Computed values

r2SCAN meta-GGA run on Al2AuFe (space group P4/mmm, #123) finished: hyperbolic spectral bandwidth Δ(ħω) = 0.00 eV, mean imaginary dielectric constant ε₂ due to interband transitions at wavelengths of 800 to 2500 nm = 29
r2SCAN+rVV10 shifted to the HSE06 gap run on Cl2S7Te (space group Pnma, #62) finished: refractive index at 589 nm for light polarized along a = 2.27, refractive index along the b axis at 589 nm = 2.59, index of refraction for c-polarized light (589 nm) = 2.75
r2SCAN meta-GGA run on Li2Ni12P7 (space group P-6, #174) finished: cell volume per atom = 11.6 Å^3/atom [experiment: volume 12.07 Å³/atom (diffraction)]
r2SCAN meta-GGA run on AuRh4Ti3 (space group P4/mmm, #123) finished: imaginary part of the interband dielectric function at 3 eV = 27, imaginary part of the interband dielectric function at 5 eV = 9.2
r2SCAN meta-GGA run on NiPt5 (space group Cmmm, #65) finished: size of the spin moment per nickel atom with spin-orbit interaction included = 1.16 μ_B
r2SCAN meta-GGA run on AuCoGe2 (space group R-3m, #166) finished: logarithmic volume derivative of the magnetic moment = 1.59, K = 108 GPa
r2SCAN shifted to the HSE06 gap run on Ag2Be2F7 (space group C2/m) finished: refractive index along the b axis at 589 nm = 0.32, refractive index at 589 nm in a direction 33° from the a axis = 1.46, refractive index at 589 nm at 48° to the c axis = 1.60
r2SCAN meta-GGA run on ordered LaIn2.5Ga0.5 (space group Amm2, #38) finished: absorption cross section per particle volume (C_abs/V) for a small sphere immersed in water, 400 to 700 nm = 16 μm²/μm³, absorption cross section per particle volume (C_abs/V) for a small sphere immersed in water, 700 to 1350 nm = 3.0 μm²/μm³
r2SCAN+rVV10 run on Sb4Sn3Sr (space group Pnma, #62) finished: real permittivity ε′ at 633 nm = 24, imaginary relative permittivity (2nk) at 633 nm = 20
r2SCAN+U run on F5Fe3O (space group Pm, #6) finished: average Bader charge of Fe = 1.73 e, average Bader charge of O = -1.23 e, average Bader charge of F = -0.80 e
r2SCAN+U run on NiO6PuSr2 (space group P21/c, #14) finished: average Bader charge of Sr = 1.63 e, average Bader charge of Ni = 1.37 e, average Bader charge of Pu = 2.56 e, average Bader charge of O = -1.20 e
r2SCAN+rVV10 run on GaNb4Te8 (space group R3m, #160) finished: average Bader charge of Ga = 0.66 e, average Bader charge of Nb = 1.14 e, average Bader charge of Te = -0.65 e
GW (G0W0 from r2SCAN) run on Ba2S6Th (space group P42/nmc, #137) finished: computed Eg^dir = 3.00 eV, QP renormalization factor Z_VBM = 0.77, Z(CBM) = 0.79, computed band gap with SOC = 2.94 eV, computed Eg^dir (with SOC) = 3.00 eV [experiment: band gap 2.46 eV (optical measurement)]
r2SCAN+U+rVV10 run on Cr2VI6 (space group C2/m) finished: hole effective mass at 20° from the normal to the bc plane = 0.57 m₀, m*h,b = 2.1 m₀, effective mass of holes at 20° to the c-axis = 4.0 m₀
r2SCAN+rVV10 run on Pd3Te4V (space group P-43m, #215) finished: size of the spin moment per vanadium atom with spin-orbit interaction included = 1.37 μ_B, total spin magnetization with SOC = 1.36 μB per formula unit
r2SCAN meta-GGA run on Ta5VW6 (space group Immm, #71) (remark: metallic, and in good metals electrons carry most of the heat) finished: ratio of bulk modulus to shear modulus = 3.61, P-wave velocity VP = 4.49 km s⁻¹, transverse wave speed cT = 2.02 km s⁻¹, average elastic wave velocity vm = 2.28 km s⁻¹, θD = 267 K, theoretical minimum κL = 0.73 W/(m·K)
r2SCAN+rVV10 run on Bi3La3Y2 (space group P63/mcm, #193) finished: average Bader charge of La = 1.07 e, average Bader charge of Y = 1.23 e, average Bader charge of Bi = -1.81 e
r2SCAN+U run on Bi2ZnFeO6 (space group R3) finished: size of the spin moment per iron atom with spin-orbit interaction included = 3.89 μ_B
r2SCAN meta-GGA run on Sc3Zr5 (space group Cmmm, #65) finished: imaginary part of the interband dielectric function at 3 eV = 14, imaginary part of the interband dielectric function at 5 eV = 5.9
r2SCAN meta-GGA run on ordered ZrSb0.25As0.25P0.5 (space group P-6m2, #187) finished: average Bader charge of Zr = 1.63 e, average Bader charge of Sb = -1.26 e, average Bader charge of As = -1.49 e, average Bader charge of P = -1.89 e
r2SCAN+U run on Cl2Cu2O6PbTe2 (space group P21, #4) finished: average volume of lead atoms by Bader partitioning = 21.8 Å3, average volume of copper atoms by Bader partitioning = 10.8 Å3, average volume of tellurium atoms by Bader partitioning = 18.4 Å3, average volume of chlorine atoms by Bader partitioning = 27.6 Å3, average volume of oxygen atoms by Bader partitioning = 14.0 Å3
r2SCAN meta-GGA run on AsLaPt2Sb (space group P4/nmm, #129) finished: average volume of lanthanum atoms by Bader partitioning = 22.1 Å3, average volume of platinum atoms by Bader partitioning = 22.8 Å3, average volume of antimony atoms by Bader partitioning = 21.2 Å3, average volume of arsenic atoms by Bader partitioning = 18.1 Å3
r2SCAN+rVV10 run on GeInS3 (space group P-31m, #162) finished: CBM effective mass = 0.21 m₀
r2SCAN meta-GGA run on As2Ni8P (space group C2/m, #12) finished: unscreened free-carrier plasma energy ħω_p = 3.26 eV, smallest principal Drude plasma energy ħω_p = 2.67 eV, position of the lowest plasmon resonance = 20.36 eV, plasmonic FOM (−Re ε/Im ε) at 633 nm = 0.21, solar absorptance of an opaque sample = 42 %, luminous transmittance of a 10 nm thick film = 29 %